Calculated properties

1. AlPO4 [P63mc]: HSE06 hybrid DFT electronic permittivity 1.93, refractive index 1.39, birefringence 0.002, reflectance below the gap 0.026, electronic polarisability 5.92 Å³ per formula unit [observed: AlPO4 (P3221): electronic permittivity 2.35 (along c, optical value quoted from Weber's handbook); AlPO4 (berlinite, P3121): refractive index 1.524 (at 589 nm)]